Calculated properties

cadmium difluoride (CdF2) [P3_121, no. 152] | PET-MAD-S 1.6 (machine-learned potential) | cell volume per atom 12.8 Å³/atom [measured: CdF2 (Fm-3m): volume = 13.03 Å³/atom (diffraction)]
rutile-type silicon(IV) oxide | DFT (PBE) | cell volume per atom 8.1 Å³/atom [measured: volume = 7.77 Å³/atom (diffraction)]